## double perovskite Ba2ScNbO6 [Fm-3m]
DFT-PBEsol results
cell volume per atom: 13.7 Å³/atom

## Ni6InAs [P4/mmm]
MACE-MPA-0 (machine-learned potential) results
cell volume per atom: 12.3 Å³/atom

## Cu2TeSe [P-6m2], -3% biaxial strain in the (0001) plane
RPBE+D3 results
cell volume per atom: 18.7 Å³/atom

## Ga4SbN3 [P-43m]
DFT-PBEsol results
cell volume per atom: 15.0 Å³/atom

## MgTe [F-43m]
PET-OMAD-S (machine-learned potential) results
cell volume per atom: 33.3 Å³/atom
measured: MgTe (P63mc): volume 33.00 Å³/atom (diffraction)

## GaAlP2 [P3m1]
PET-OMat-S (machine-learned potential) results
cell volume per atom: 20.9 Å³/atom

## PtPdNi2Si4 [Pm]
SevenNet-l3i5 (machine-learned potential) results
cell volume per atom: 13.7 Å³/atom

## trimanganese tellurate [R-3], under uniaxial strain of -0.5% in the [11-20] direction
MACE-MPA-0 (machine-learned potential) results
cell volume per atom: 12.7 Å³/atom
measured: unstrained Mn3TeO6 (R-3): volume 12.11 Å³/atom (293 K, diffraction)

## TeSe3 [P4/mmm]
PET-OMAD-S (machine-learned potential) results
cell volume per atom: 24.0 Å³/atom

## actinium mononitride [P63mc], -0.75% equibiaxial strain in (0001)
DFT-r2SCAN results
cell volume per atom: 24.9 Å³/atom

## B2 RhAl [Pm-3m], at 2.5 GPa
DFT-PBE results
cell volume per atom: 13.4 Å³/atom

## CsKPtCl3Br3 [R3m]
DFT-PBE results
cell volume per atom: 33.3 Å³/atom

## molybdenum monocarbide [P63/mmc]
DFT-PBE results
cell volume per atom: 10.5 Å³/atom

## Hf2WVO8 [Cmmm], +1% biaxial strain in the (100) plane
DFT-r2SCAN results
cell volume per atom: 12.1 Å³/atom

## HfSi3C3Sn [P3m1]
rev-vdW-DF2 results
cell volume per atom: 14.1 Å³/atom

## 4H-zinc(II) sulfide [P63mc]
SevenNet-l3i5 (machine-learned potential) results
cell volume per atom: 20.3 Å³/atom
measured: volume 19.81 Å³/atom (4-layer polytype, diffraction)

## Sn2HfGeAs4 [Cm]
PET-OMAD-S (machine-learned potential) results
cell volume per atom: 28.2 Å³/atom

## MoNiP2 [P-3m1], -1.6% equibiaxial strain in (0001)
MACE-MPA-0 (machine-learned potential) results
cell volume per atom: 13.1 Å³/atom

## LiOsCa2O6 [Fm-3m], pressurized to 3 GPa
DFT-PBE results
cell volume per atom: 11.2 Å³/atom

## MgLaLuO4 [I4mm]
DFT-PBEsol results
cell volume per atom: 12.4 Å³/atom

## alpha-manganese monosulfide
CHGNet 0.3.0 (machine-learned potential) results
remark: not the ground state
cell volume per atom: 17.1 Å³/atom
measured: volume 17.82 Å³/atom (diffraction)

## HfGeTe4 [Cmc21], +1.5% biaxial strain in the (010) plane
rev-vdW-DF2 results
cell volume per atom: 30.7 Å³/atom
measured: unstrained HfGeTe4 (Cmc21): volume 29.03 Å³/atom (290 K, diffraction)

## Sc2InAl2N5 [C2/m]
DFT-r2SCAN results
cell volume per atom: 10.4 Å³/atom

## Al3InN4 [P-43m], pressurized to 1.5 GPa
PET-MAD-S 1.6 (machine-learned potential) results
cell volume per atom: 11.5 Å³/atom

## Pt2CdZn [P4/mmm]
DFT-PBE results
cell volume per atom: 16.0 Å³/atom
measured: volume 15.22 Å³/atom (diffraction)

## Cs2HgS2 [Pbam], -2.4% biaxial strain in the (010) plane
DFT-PBEsol results
cell volume per atom: 35.3 Å³/atom

## InGaAl2O6 [R3], R3 ordering, 25% unlike pairs
DFT-PBEsol results
cell volume per atom: 9.8 Å³/atom

## titanium monoarsenide [Fm-3m], -4.5% equibiaxial strain in (001)
WC results
cell volume per atom: 15.5 Å³/atom

## AuCu3-type ScIn3, -0.5% equibiaxial strain in (111)
PET-OMat-S (machine-learned potential) results
cell volume per atom: 23.4 Å³/atom
measured: unstrained ScIn3 (Pm-3m): volume 22.18 Å³/atom (diffraction)

## LiZnSb [P4/nmm], +1% biaxial strain in the (100) plane
rev-vdW-DF2 results
cell volume per atom: 21.6 Å³/atom

## HfZrTi4N6 [C2/m], under uniaxial strain of +2.4% in the [001] direction
DFT-r2SCAN results
cell volume per atom: 10.4 Å³/atom

## In2B2N3P [Cm]
DFT-PBE results
cell volume per atom: 12.4 Å³/atom